Calculated properties

DFT-HSE06 run on CsHgBiF₆ (P312) finished: calculated direct band gap = 4.961 eV, GH = 6.47 GPa, Hill-averaged Young's modulus = 17.54 GPa, elastic stiffness c11 = 42.66 GPa, elastic stiffness c12 = 31.75 GPa, elastic stiffness c13 = 13.15 GPa
DFT (LDA) run on SrZn₅ (P6/mmm) finished: mean atomic volume = 17.3 Å³ per atom [experiment: SrZn5 (Pnma): volume 19.59 Å³/atom (diffraction)]
DFT-r2SCAN run on Rb3NbSeTe3 (R3m) finished: wavenumber of the lowest-lying optical phonon at the Brillouin zone centre (negative if imaginary) = 35.69 cm-1, ε∞ (isotropic average) = 4.465, n_avg (long-wavelength limit, mean over directions) = 2.113
DFT-r2SCAN run on In3Al3NP5 (P3m1), at 4.5 GPa finished: mean atomic volume = 20.3 Å³ per atom
DFT-PBEsol run on NaInSiO₄ (I-4) (remark: without LO-TO splitting) finished: highest Γ-point phonon frequency = 875 cm-1
GLLB-SC run on Cu₃TaS₂Te₂ (Cmm2) finished: calculated band gap = 1.98 eV
DFT (LDA) run on KVBr₄Cl₂ (I-4m2) finished: hole effective mass (harmonic mean over directions) = 1.247 m₀, largest normal-mode wavenumber at the simulation cell's Brillouin-zone center = 390.0 cm-1
DFT-r2SCAN run on PtPd₅ (P-6m2), on the lattice of PtAg5 finished: product of resistivity and electron mean free path along the c direction = 9.220 10⁻¹⁶ Ω m²
M08-HX run on Ba2AuSb (Fm-3m) finished: calculated band gap = 2.79 eV
DFT-PBEsol run on ordered In₀.₂₅Ga₀.₂₅Al₀.₅As₀.₅Sb₀.₅ (P2) (remark: doubtful: the gap is so narrow that the bands may be inverted) finished: electron band mass = 0.04 m₀
DFT-r2SCAN run on TiSi4C5 (I-4), +2.4% biaxial strain in the (001) plane finished: total (electronic + ionic) dielectric constant = 13.3
DFT-PBEsol run on BaSr₂S₃ (P-3m1) finished: calculated band gap = 2.13 eV
SevenNet-l3i5 (machine-learned potential) run on HfZr₂NiRu₂ (I4mm) (remark: doubtful: the cell and its end members may not have kept one structure) finished: ΔE_mix vs. P4/mmm HfZr₂Ru₃ and P4/mmm HfZr₂Ni₃ = 15.54 meV per atom
PET-MAD-S 1.6+D3(BJ) (machine-learned potential) run on ordered In₀.₅Ga₁.₅Se₂Te (Cm) finished: GH = 18.58 GPa, Hill-averaged Young's modulus = 46.25 GPa, Poisson's ratio (Voigt–Reuss–Hill average) = 0.244, polycrystalline longitudinal sound velocity = 3.215 km s⁻¹, polycrystalline shear wave velocity = 1.870 km s⁻¹, Debye temperature (elastic) = 203.5 K
DFT-r2SCAN run on Be₂SbN₃ (Cmc2₁) finished: B0 = 174 GPa
PBEsol+SOC run on Ba₂LaRuO₆ (P-1), +1% biaxial strain in the (100) plane (remark: not the ground state) finished: magnetic moment = 0.30 μB per atom
rVV10 run on GdFClI (R3m) finished: mean atomic volume = 25.5 Å³ per atom
DFT-PBEsol run on Mg2SeTe (I-42d) finished: wavenumber of the lowest-lying optical phonon at the Brillouin zone centre (negative if imaginary) = 58.54 cm-1, lattice thermal conductivity (κxx + κyy + κzz)/3 at 300 K = 7.188 W m-1 K-1, κph(300 K) perpendicular to the c axis = 7.218 W m-1 K-1, lattice thermal conductivity parallel to c (300 K) = 7.129 W m-1 K-1, average lattice thermal conductivity of the isotopically pure crystal at 300 K = 7.421 W m-1 K-1
r2SCAN+D3(BJ) run on ordered In₀.₂₅Al₀.₂₅Ga₀.₅Te₀.₂₅Se₀.₇₅ (Cm), +0.8% biaxial strain in the (100) plane finished: wavenumber of the lowest-lying optical phonon at the Brillouin zone centre (negative if imaginary) = 48.67 cm-1
DFT-r2SCAN run on CaInN (P4/nmm) finished: wavenumber of the lowest-lying optical phonon at the Brillouin zone centre (negative if imaginary) = 105.0 cm-1
r2SCAN+D3(BJ) run on Ca₅B₃O₉F (Cm) finished: ε∞ (isotropic average) = 2.787, n_avg (long-wavelength limit, mean over directions) = 1.669
DFT-PBEsol run on RbNaMgSe₂ (I-4m2) finished: B0 = 20 GPa
DD-PBE0 run on chalcopyrite copper gallium telluride, +3% uniaxial strain along [110] finished: calculated band gap = 0.79 eV [experiment: unstrained CuGaTe2 (chalcopyrite, I-42d): band gap 1.24 eV (direct)]
DFT-r2SCAN run on W₂Ru₂CN (Imm2) finished: E_form = 0.16 eV atom⁻¹